| Compound | Space group | System | experiment | Functional | Remark | Result |
|---|---|---|---|---|---|---|
| Be₃Mn₄Si₃O₁₂S | P4̄3n | - | - | revTPSS | in its own antiferromagnetic order | total magnetic moment per atom 0.00 μ_B/atom |
| CrS (chromium(II) sulfide) | C2/c | - | formation enthalpy -155.65 kJ/mol (monoclinic, 298 K) | r2SCAN | - | ΔH_f -0.89 eV per atom |
| A15 niobium-germanium | - | - | a = 5.166 Å (β-W) | PBE | - | a-axis length 5.163 Å |
| Ce₁₅B₈N₂₅ | R3̄c | - | a = 14.5, c = 21.155 Å (diffraction) | PBE+D3 | - | a-axis length 14.007 Å; cell length c 20.723 Å |
| barite-type potassium perchlorate | - | - | - | r2SCAN+D3 | - | ion-clamped dielectric constant 2.23 |
| PtCu3 | Pm-3m | - | - | HSEsol | - | volume per atom 12.3 Å³/atom |
| η-AuSn₄ | Ccce | - | a = 6.547, b = 11.757, c = 6.496 Å (X-ray diffraction, on the paper's own axes) | r2SCAN+rVV10 | - | a-axis length 6.539 Å; b-axis lattice constant 11.780 Å; cell length c 6.498 Å |
| wurtzite AlN | P63mc | - | formation enthalpy -76.1 kcal/mol (298 K, dissociation pressure) | HSE06 | - | ΔH_f -1.51 eV per atom |
| CsCl-type HoRh | - | - | formation enthalpy -174 kJ/mol (298 K, high temperature calorimetry) | MS2 | - | ΔH_f -0.84 eV per atom |
| BaAl4Se7 | Pc | on the r2SCAN+rVV10 structure | - | evGW0 | - | calculated minimum vertical gap between the valence and conduction bands 4.30 eV |
| A15 Nb₃Pb | - | - | formation enthalpy -41.6 kJ/mol (high-temperature direct synthesis calorimetry) | PBE | - | ΔH_f 0.12 eV per atom |
| Ba₃NiTa₂O₉ (barium nickel tantalate) | P3̄m1 | - | - | B3LYP | of the electrons alone, at long wavelengths | refractive index n 2.08; birefringence δ 0.0149 |
| Rb₂AgVS₄ | Fddd | - | volume 28.16 Å³/atom (diffraction) | r2SCAN+D3 | - | volume per atom 27.4 Å³/atom |
| hardystonite (Ca₂ZnSi₂O₇) | - | - | static permittivity 11 (polycrystal, microwave measurement) | r2SCANh | - | static ε_r 10.5 |
| Li₂MoO₃(TeO₃) | P2₁/c | using the r²SCAN-relaxed structure | - | G0W0@PBE | - | calculated VBM–CBM gap 5.10 eV |
| SrCu₂O₂ | I4₁/amd | using the r²SCAN-relaxed structure | band gap 3.3 eV (298 K) | r2SCAN0 | - | calculated VBM–CBM gap 4.17 eV |